[HSE] monoclinic ruthenium tetraphosphide (RuP4) (space group P2_1/c): calculated energy band gap = 1.84 eV [observed: RuP4 (r, CdP4 type, P21/c): band gap = 0.38 eV (powder, 300 to 500 K, thermal gap, twice the resistivity activation energy, resistivity vs temperature)]
[r²SCAN+U] cubic molybdenum sesquioxide (Mo2O3) (space group Ia-3), (332) surface plane: specific surface energy = 1.36 J/m^2
[r²SCAN+rVV10] monoclinic Sb2SiO5(100) surface (space group C2/c): IP = 7.34 eV
[HSE] orthorhombic indium aluminum nitride (InAl4N5) (space group Cmc2_1): calculated energy band gap = 4.17 eV [observed: Al0.8In0.2N (alloy, P63mc): band gap = 4.24 eV (film, along c, 300 K, spectroscopic ellipsometry)]
[r²SCAN+rVV10] hexagonal ScSbSe3 (space group P6_3/m): density ρ = 4.48 g/cm³, formation energy ΔE_cp relative to the most competing phases = 32 meV atom⁻¹, cohesive energy per atom = 4.11 eV per atom
[r²SCAN] monoclinic Cs5ScWO4(BO3)2 (space group P2_1): shear modulus G = 10 GPa, Young's modulus of elasticity = 26 GPa
[r²SCAN] monoclinic cesium gold phosphide (CsAuP) (space group C2/m): shear modulus G = 10 GPa, Young's modulus of elasticity = 26 GPa
[r²SCAN] Li2Pt (space group P6/mmm): mean atomic volume = 13.3 Å³ per atom [observed: volume = 13.52 Å³/atom (diffraction)]